- Y₃InO₆ (Ia3̄): HSE06 computed band gap 4.0 eV; vs experimental value: Y1.5In0.5O3 (alloy, Ia-3): band gap = 4.7 eV (film, UV-vis transmission)
- Cd₂GeSiAs₄ (I4̄): HSE06 computed band gap 1.0 eV
- Nb (Im-3m): r2SCAN mean energy of a set of vacancies 2.93 eV
- Fe3Ni3Pt2 (Fmmm): r2SCAN bulk modulus 211 GPa